With DFT (r2SCAN), we obtain for Na2Pt2Ge in Immm an energy of formation of -0.46 eV/atom.
With r2SCAN+rVV10, we obtain for (NO)(B2F7) in P21 a volume of 12.3 Å³/atom.
With DFT (r2SCAN), we obtain for tetragonal CaZrSb in #129 an energy of formation of -0.92 eV/atom.
With DFT (r2SCAN), we obtain for a tetragonal Zr6N5(100) slab in #123 a surface energy of 1.57 J/m2.
When LiZnVO4 (spinel, Fd-3m) is measured, the density is 4.34 g/cm³ (high-pressure spinel form, X-ray density). Calculations on LiZnVO4 in R3 with r2SCAN+U yield a density of 3.43 g/cm³.
With DFT (r2SCAN), we obtain for the (01-12) surface of CoCrO3 in R-3 a surface energy of 1.65 J/m2.
With r2SCAN+rVV10, we obtain for the (130) surface of CsPrGaPS2 in Cmcm a surface energy of 0.48 J/m2.
Calculations on an orthorhombic YNiSi2(110) slab in #63 (spin-restricted) with DFT (r2SCAN) yield a surface energy of 1.55 J/m2.
With HSE06, on the structure from r2SCAN+U, of the electrons alone, at long wavelengths, we obtain for cubic Cu3Be2B6O14 in #215 a refractive index of 1.882 and a birefringence of 0.000.
Experiment gives InS (Pnnm) a volume of 23.29 Å³/atom (diffraction). With DFT (r2SCAN), we obtain for rhombohedral InS in #160 a volume of 24.8 Å³/atom.
With DFT (r2SCAN), we obtain for tetragonal TiNb4WSn2 in #115 a theoretical band gap of 0.00 eV.
With hybrid DFT (HSE06), we obtain for CdSb2 in I4122 a theoretical least direct gap of 0.75 eV.